Calculated properties

formula  space group  case  functional  result  experiment
tetragonal cesium tin bromide  -  with the lattice vectors of CsPbBr3  revM11  strong-absorption onset (α = 10 μm⁻¹) 6.379 eV; optical reflectance for 589 nm light 7.765 %; refractive index at 589 nm 1.773; extinction coefficient κ (λ = 589 nm) 0.000; refractive index at 193 nm 2.399; extinction coefficient κ (λ = 193 nm) 0.176  -
VAu5Ag2  I4/mmm  -  SevenNet-0 (machine-learned potential)  V/N 17.7 Å3/atom  -
GaSeS  P1  -  r2SCAN  bulk modulus K 24 GPa  -
BaCdO2  P4/mmm, tetragonal  -  HSE06  V/N 17.4 Å3/atom  BaCdO2 (Pnma): volume 16.86 Å³/atom (diffraction)
CsRbO2  Aem2  C2 order with 50% unlike pairs  PBEsol  total energy with respect to the C2/c-ordered phase 0.393 meV atom⁻¹  -
Y5Mo2O12  C2/m, monoclinic  uniaxial strain ∥ [100]: +3%  r2SCAN  maximum distance from Mo to its first-shell neighbors 2.108 angstrom; avg. transverse strain εT -0.841 %  -
alpha-tantalum hemicarbide  P-3m1, trigonal  -  r2SCAN  C33 531.2 GPa; C44 137.2 GPa; Poisson's ratio from the Hill-averaged bulk and shear moduli 0.267; vL (polycrystal) 5.616 km/s; isotropic aggregate VS 3.167 km/s; θD from the mean sound velocity 436.8 K  -
C26H12Br4GaS14  P2_1/m, monoclinic  biaxially strained by -0.8% in the (001) plane  rVV10  V/N 15.6 Å3/atom  unstrained C26H12Br4GaS14 (P21/m): volume 16.26 Å³/atom (298 K, diffraction)
Mg4S2I3Br  Cm, monoclinic  with the lattice vectors of Mg4Se2I3Br  EV93  reciprocal of the direction-averaged inverse hole effective mass 0.660 m₀  -
Co6HfZrTiSi6  Fmm2, orthorhombic  -  r2SCAN  V/N 13.0 Å3/atom  -
Ta2WVSe8  P3m1, trigonal  with the lattice vectors of Ta2WVS8  rev-vdW-DF2  largest local spin magnetic moment μ_spin 0.687 μ_B  -
Sn2In2Te5  P3m1, trigonal  P3m1-ordered, unlike-pair fraction 21%  HSE06  computed Eg 0.00 eV  -